First-principles data

- (110)-oriented tetragonal LaC2 surface, 16.8 Å film: DFT (PBE) surface formation energy 0.55 J m⁻²
- A15 Nb3Ga in Pm-3n, Pb substituting for Ga, 1 in 8: PET-OMat-S (machine-learned potential) ΔE_sub 1.14 eV
- rhombohedral ZnMgO2 in R-3m, copper substitutional on magnesium, under -1.6% of biaxial strain in the (0001) plane ({111} on the underlying cubic axes), 1 in 7: r²SCANh calculated widest gap in the density of states around E_F 1.774 eV, calculated energy separation between the highest filled and lowest empty states 0.000 eV, total magnetization of the cell 1 Bohr magnetons, max. atomic spin moment m_s 0.613 Bohr magnetons [measured: Mg0.5Zn0.5O (alloy): band gap = 4.5 eV (film, metastable solid solution)]
- monoclinic TiZrHfSiO8 in P2: DFT (PBEsol) average distance d_avg from Ti to the 6 nearest atoms 1.974 Å, average distance d_avg from Si to the 6 nearest atoms 1.821 Å
- (11-20)-oriented WC-type NbN surface in P-6m2, 4.4 Å film: PET-OMat-S (machine-learned potential) surface formation energy 2.65 J m⁻²
- TiO2(B), (110) face, 7.2 Å film: DFT (PBE) surface formation energy 0.53 J m⁻² [measured: TiO2 (rutile, P42/mnm): mean surface energy = 2.2 J/m² (anhydrous surface)]
- B20 CoSi in P213, (001) surface, 4.4 Å film: DFT (PBE) ⟨d_NN⟩ 2.290 Å, film thickness measured between the outermost atomic centers 2.842 Å, separation of the closest pair of atoms 2.278 Å
- (11-20)-oriented rhombohedral AlYO3 surface in R-3c, 8.0 Å film: HSE06@PBE conduction band minimum below the vacuum level 2.17 eV
- marcasite FeTe2 in Pnnm: DFT (PBE) (remark: doubtful: it includes the strain energy of another functional's geometry) enthalpy of formation -0.11 eV/atom [measured: formation enthalpy = -17.2 kcal/mol (298 K)]
- (11-20)-oriented rhombohedral Ti2CN surface in R-3m, 6.0 Å film: DFT (PBEsol) surface formation energy 3.48 J m⁻²
- (110)-oriented zinc-blende SiGe surface, 21.8 Å film, hydrogen-capped: HSE06@PBE calculated minimum direct energy gap 1.473 eV
- wurtzite MgTe in P6_3mc, neutral magnesium-site vacancy, under -0.5% of biaxial strain in the (0001) plane, 36-atom cell: DFT (PBE) average outward breathing displacement of the defect's nearest neighbours -0.085 Å, largest displacement of a host atom 0.132 Å
- (11-20)-oriented rhombohedral Al5P3As2 surface in R3m, 4.0 Å film: DFT (LDA) (remark: doubtful: it includes the strain energy of another functional's geometry) surface formation energy 0.85 J m⁻²
- (010)-oriented orthorhombic Nb2O5 surface in Pmmn, 13.0 Å film: DFT (r2SCAN) ionization potential (IP) 6.08 eV [measured: Nb2O5 (phase not stated): ionisation energy = 7.79 eV]
- AlSb in F-43m, (110) surface, 6.5 Å film: hybrid DFT (HSE06) ionization potential (IP) 5.25 eV [measured: ionisation energy = 5.22 eV (single crystal, (110) face, 2e+17 carriers per cm³, 300 K, p-type, photoemission threshold)]
- (110)-oriented zinc-blende InN surface, 5.4 Å film: DFT (PBE) calculated minimum direct energy gap 0.766 eV [measured: bulk InN (zincblende, F-43m): band gap = 0.61 eV (direct)]
- BiSbSTe2 in R3m, sheet, 2 layers: PBE+D3(BJ) energy of cleavage 0.48 J m⁻²
- fluorite-type CoSi2 in Fm-3m, (111) surface, 9.2 Å film: DFT (PBEsol) surface formation energy 1.77 J m⁻²
- trigonal Ge2SbGaTe5 in P3m1: DFT (LDA) DOS near E_F (about ±0.4 eV) 0.341 states/eV per atom
- Ga2SeS in R3m, sheet, 1 layer: PET-OMAD-S+D3(BJ) (machine-learned potential) energy of cleavage 0.46 J m⁻²
- (11-20)-oriented rhombohedral Na2HCl surface in R-3m, 3.7 Å film: HSE06@PBE ionization potential (IP) 5.64 eV
- corundum-type In2O3 in R-3c, Cd substituting for In, 25% Cd: DFT (r2SCAN) total magnetization of the cell 1 Bohr magnetons, max. atomic spin moment m_s 0.161 Bohr magnetons
- trigonal Ni2Pd in P-3m1, neutral oxygen interstitial, 27-atom cell: DFT (PBE) (remark: doubtful) total magnetization of the cell 14.97 Bohr magnetons
- AlV2C MAX phase in P6_3/mmc: DFT (PBEsol) average volume per atom 11.7 Å³ per atom
- orthorhombic TiZrHf2N4Br4 in Fmm2, two-dimensional structure, 1 layer: PBE+D3(BJ) calculated bandgap 1.41 eV
- Mo4SSe7 in P3m1, neutral Mo vacancy (site 4 of 4), 36-atom cell, from the pure elements: DFT (LDA) (remark: doubtful: it includes the strain energy of another functional's geometry) formation enthalpy 5.68 eV
- Ga6AsN5 in P31m: PET-MAD-S 1.6 (machine-learned potential) longitudinal sound velocity v_l (polycrystalline) 6.750 km/s, v_t (polycrystal) 3.830 km/s, elastic-constant Debye temperature T_D 541.0 K
- monoclinic Bi3SbTe6 in Cm, bromine substitutional on tellurium (site 1 of 6), 1 in 18: revPBE+D3(BJ) calculated widest gap in the density of states around E_F 0.258 eV, calculated energy separation between the highest filled and lowest empty states 0.000 eV
- clinopyroxene MgGeO3 in C2/c, (001) surface, 7.6 Å film: PBE0@PBE calculated bandgap 4.45 eV [measured: bulk MgGeO3 (Pbca): optical gap = 5.68 eV (polycrystal, 295 K, diffuse reflectance)]
- NbWMo in Fmm2, (010) surface, 9.1 Å film: DFT (PBE) surface formation energy 2.75 J m⁻²
- (11-20)-oriented rhombohedral SnGe surface in R-3m, 8.6 Å film, hydrogen-capped: DFT (PBEsol) excess energy per unit surface area vs. the bulk and free H2 molecules 0.288 J m⁻²
- SeS3 in Cmc21: rev-vdW-DF2 average volume per atom 21.7 Å³ per atom